First-principles data

Q: What does PBE+D4 give for a (110) slab of α-cesium chloride (Pm3̄m) (14.1-Å-thick slab) (remark: doubtful: it includes the strain energy of another functional's geometry)?
A: The surface energy σ is 0.21 J m⁻².

Task: estimate the PBE result for the (110) surface of BiTaO4 (I41/amd) (8.0 Å film).
Answer: mean nearest-neighbour (NN) spacing 1.949 Å, extent of the slab's atomic coordinates along the surface normal 7.322 Å and minimum interatomic distance 1.863 Å

Q: What does PBEsol give for MgCd₂O₃ (Cm)?
A: The average volume per atom is 14.7 A^3/atom.

Task: estimate the PBEsol result for a neutral vacant titanium site (site 1 of 2) in Ti₂Pt₂GeSi (P4̄m2) (48-atom simulation cell, -0.75% equibiaxial strain parallel to (001)).
Answer: average displacement of first-nearest-neighbor atoms away from the defect site -0.085 Å and maximum host-atom displacement 0.088 Å

Q: What does PBE give for Cd₄TeSe₃ (Pm3̄m) (remark: doubtful)?
A: The DOS within ~0.4 eV of E_F is 0.211 states/eV per atom.

Task: estimate the SevenNet-0 (machine-learned potential) result for cadmium at the aluminum position in silver aluminum sulfide (P3m1) (1-in-9 replacement).
Answer: ΔE_sub 2.07 eV

Q: What does r2SCAN give for a (001) slab of α-cristobalite germanium dioxide (11.0-Å-thick slab)?
A: The E_vac − E_CBM is 5.94 eV.

Task: estimate the LDA result for a (100) slab of BaZrGe₂ (Pmn2₁) (5.8-Å-thick slab).
Answer: surface energy σ 0.82 J m⁻²

Q: What does PBEsol give for NaScN₂I₂ (P4/mbm)?
A: The a-axis lattice constant is 8.078 Å and the cell length c is 5.205 Å.

Q: What does PBE give for a (100) slab of WTaO₄ (P4̄2₁m) (9.9-Å-thick slab)?
A: The WF is 4.88 eV.

Task: estimate the LDA result for In2AlGaO6 (R3).
Answer: ΔH_f -2.34 eV per atom

Task: estimate the rVV10 result for a neutral vacant germanium site (site 2 of 2) in Ge₂InSbTe₅ (P3m1) (36-site supercell) (remark: doubtful: the average over energy may be far from the value at the Fermi level itself, and can even change the other way).
Answer: DOS within ~0.4 eV of E_F 0.404 states/eV per atom

Q: What does PBE give for chromium at the tungsten position in tungstenite (tungsten disulfide) (P6₃/mmc) (1-in-8 replacement) (remark: doubtful)?
A: The calculated largest eigenvalue gap in the neighborhood of the Fermi level is 0.629 eV and the calculated occupied-unoccupied gap is 0.629 eV.
As measured, undoped WS2 (2H, P63/mmc) has a band gap of 1.35 eV (bulk).

Task: estimate the PBEsol result for the (11-20) surface of In2AlAs3 (P3m1) (4.2 Å film).
Answer: E_vac − E_CBM 3.67 eV

Q: What does r2SCAN give for a (001) slab of YbSi (Cmcm) (11.5-Å-thick slab)?
A: The DOS within ~0.2 eV of E_F is 0.192 states/eV per atom.

Q: What does PBEsol give for the (001) surface of galena (PbS) (Fm-3m) (8.8 Å film)?
A: The surface energy σ is 0.31 J m⁻².

Q: What does HSE06 give for a 2D sheet of SnSb₂S₂Te₂ (R3m) (2 layers thick) (remark: doubtful: the step to a band edge, which was taken from another method's bands, may not hold here)?
A: The calculated E_g^dir is 0.280 eV.

Q: What does revPBE+D3 give for a 2D sheet of In₄Se₃S (C2/m) (2 layers thick)?
A: The E_vac − E_CBM is 4.13 eV.

Task: estimate the PBE+D3 result for a neutral vacant bismuth site (site 3 of 3) in bismuth monotelluride (P3̄m1) (36-site supercell).
Answer: maximum spin magnetic moment on a single atom 0.209 μB

Task: estimate the PBEsol result for a 2D sheet of GeSi₃H (chlorine replacing the outermost hydrogen).
Answer: E_vac − E_CBM 5.27 eV

Q: What does r2SCAN+rVV10 give for a (010) slab of Ni₂GeSi (Pmc2₁) (5.7-Å-thick slab)?
A: The DOS within ~0.2 eV of E_F is 0.615 states/eV per atom.

Task: estimate the PBEsol result for the (001) surface of rock-salt PbSe (Fm-3m) (15.2 Å film).
Answer: surface energy σ 0.26 J m⁻²

Task: estimate the PW91 result for a (010) slab of IrNiGe₂ (P2₁/m) (5.4-Å-thick slab).
Answer: DOS within ~0.2 eV of E_F 0.530 states/eV per atom

Task: estimate the vdW-DF-cx result for a (110) slab of Na₂HgO₂ (I4/mmm) (7.4-Å-thick slab) (remark: doubtful: it includes the strain energy of another functional's geometry).
Answer: surface energy σ 0.49 J m⁻²

Q: What does r2SCAN+D4 give for InGaN₂ (P4/mmm)?
A: The calculated electronic band gap is 0.00 eV.
Measurements on In0.5Ga0.5N (alloy, wurtzite, P63mc) find a band gap of 1.75 eV (film, 295 K, optical absorption).

Q: What does PBEsol give for a (112̄0) slab of HfMoN₂ (P6̄m2) (3.6-Å-thick slab)?
A: The DOS within ~0.2 eV of E_F is 0.620 states/eV per atom.

Q: What does PBEsol give for Ni substituting for Si in CoSi2 (I4/mmm) (under -0.8% of biaxial strain in the (001) plane, 1 in 16)?
A: The a-axis lattice constant is 3.727 Å, the cell length c is 5.359 Å, the average nearest-neighbor distance at the 4-coordinate dopant site is 2.302 Å and the volume change per atom is -0.141 %.

Task: estimate the MACE-MPA-0 (machine-learned potential) result for CsBiO₃ (Pm3̄m).
Answer: bulk modulus B 63 GPa

Task: estimate the PBE+D3(BJ) result for a 2D sheet of MoSeTe (R3m) (4 layers thick) (remark: doubtful).
Answer: WF 5.32 eV

Task: estimate the LDA (VWN) result for aluminum at the tin position (next to 6 S) in SnSSe (P3m1) (Al doping level: 25%).
Answer: calculated occupied-unoccupied gap 0.000 eV

Task: estimate the r2SCAN result for BaPtSb (P6̄m2) (remark: doubtful).
Answer: DOS within ~0.4 eV of E_F 0.531 states/eV per atom

Q: What does PBEsol give for nitrogen at the oxygen position (next to 1 Ge and 2 Sn) in SnGeO₄ (P2/c) (1-in-16 replacement)?
A: The net μ_spin per cell is 1 μB and the maximum spin magnetic moment on a single atom is 0.602 μB.